Computed values

At the DFT-PBEsol level, wurtzite AlN with Mg on 25% of the cation sites and Ge on 25% of the cation sites (stress-free, one quasi-random Al24Mg12Ge12N48 cell) shows a longitudinal wave velocity along the c axis at constant electric displacement of 9.13 km s⁻¹.
At the spin-polarized r2SCAN+rVV10 on geometries relaxed without spin level, an orthorhombic (Pca2_1) Hf0.5Zr0.5O2(001) ferroelectric capacitor with Ti-terminated TiN(111) electrodes at zero bias (8 cation planes thick, ordered alloy, rock-salt TiN strained to fit the film, abrupt single-domain model, polarization counted from cubic fluorite, with 1 O removed for each outermost cation at its top interface, polarized toward the top interface) (remark: not checked against measurements; an energy is sensitive to spin; the reference film became distorted at an interface; includes any change in the interface's reconstruction) shows an uncorrected reaction energy for oxygen loss from the stoichiometric interface, referred to O2 at 0 K of 5.70 eV per O removed.
According to r2SCAN on r2SCAN+rVV10 geometries, one CO molecule in low-density a-SiO2 (remark: not checked against measurements; the glass is a bond-switching model) has a median activation energy of permeability for 5 model cells (peak of the lowest-barrier path across the glass, gas-phase reference) of 0.07 eV and a median diffusion activation energy E_D (5 cells, maximum along the most favourable pathway through the glass, measured from the most stable site) of 0.19 eV.
At the DFT-PBEsol level, Sb 6-mer on Si(111) with a complete CH3 termination of one CH3 on every top Si atom (unreacted adsorbed state) (remark: the same calculation in r2SCAN+rVV10 missed its lab check) shows an energy of the heaped or upright form less the flat-lying form of -2.30 eV.
According to ωB97X-D3(BJ), gaseous HfCl4(NH3) (name: amminetetrachlorohafnium) has a widest angle at hafnium between Hf–Cl and Hf–N bonds of 180 degrees.
According to LAK on r2SCAN geometries, an O atom (bonded to 2 In and 1 Ga at 1.80 to 2.11 Å) in underdense amorphous InGaZnO4 of density 5.24 g/cm³ (undefected host, quenched structure no. 1) (remark: such values missed their lab check; a learned potential made the glass) has a NQCC C_Q for ¹⁷O of 4.71 MHz.
According to HISS, Pt replacing Ga in hexagonal GaN (overall spin moment 1 μB when the defect charge is +2, 2 μB when it is +1) (remark: this method missed its lab check) has an E(+2/+1) - E_VBM of 0.56 eV and an E_CBM - E(+2/+1) of 3.50 eV.
According to DFT-r2SCAN, an O atom (bonded to 1 Ga and 2 Zn; to 1 In, 2 Ga and 1 Zn without the defect; 3.10 Å from the defect) at interstitial H (charge +1; as a hydroxyl; nearest metals Zn at 2.4 Å, In at 2.6 Å, Zn at 2.6 Å, Ga at 2.7 Å and In at 2.8 Å) in a-InGaZnO (In:Ga:Zn = 2:1:1) (remark: such values missed their lab check; a learned potential made the glass; includes a lasting rearrangement of the glass) has a NQCC C_Q for ¹⁷O of 4.43 MHz and an asymmetry parameter η of the electric field gradient tensor of 0.67.
According to optB88-vdW//rev-vdW-DF2, Al(CH3CH(CH2)CH3)* + H* → Al* + CH3CH(CH3)CH3* on Al/Ni-terminated NiAl(110) (remark: this method puts whole depositions too far uphill) has a ΔE_rxn (species adsorbed separately) of 0.45 eV.
In the lab, Li2PtGa (F-43m) shows a = 6.069 Å (diffraction). According to RPBE, Li2PtGa (F-43m) has a cell length a of 6.1318 Å.
At the r2SCAN-D4//ωB97X-D3(BJ) level, gaseous Hf(MeCp)2Me (name: methylbis(methylcyclopentadienyl)hafnium) (remark: not checked against measurements) shows a first vertical ionization energy of 5.58 eV, an AIE of 5.53 eV, an adiabatic EA of 0.20 eV and a vertical detachment energy of the anion of 0.26 eV.
According to DD-RSH-CAM, Hf on B's site in h-BN (P63/mmc) has a d_min(Hf–N), q = +1 of 1.93 Å, an off-center displacement of Hf (charge state +1) of 1.05 Å, a d_min(Hf–N), q = 0 of 1.96 Å, an off-center displacement of Hf (charge state 0) of 1.11 Å, a d_min(Hf–N), q = -1 of 2.01 Å and an off-center displacement of Hf (charge state -1) of 1.20 Å.